Simulation summary

When In0.5Al0.5P (alloy, F-43m) is measured, the smallest direct gap is 2.69 eV (film, 5 K). hybrid DFT (HSE06) predicts that CuPt-ordered In0.5Al0.5P has a calculated band gap E_g of 2.1 eV.
N12 predicts that SrBa2As2 (space group No. 164) has an elastic stiffness constant C44 of 18.94 GPa, a maximum zone-centre vibrational frequency of the computational cell of 137.8 cm^-1, an excess enthalpy over a mechanical mixture of P-3m1 Sr3As2 and P-3m1 Ba3As2 of 25.81 meV per atom, a Hill-averaged Poisson ratio of 0.313, a longitudinal acoustic velocity (polycrystalline average) of 3.183 km/s and a transverse sound velocity v_t of the polycrystalline aggregate of 1.660 km/s.
DFT (r2SCAN) predicts that BeSe (space group P42/mnm) (+1% uniaxial strain along [001]) has an atomic volume of 18 Å3/atom.
MACE-MPA-0 (machine-learned potential) gives AgNiCa (space group No. 74) (remark: without LO-TO splitting) an ω_max(Γ) of 181 cm^-1.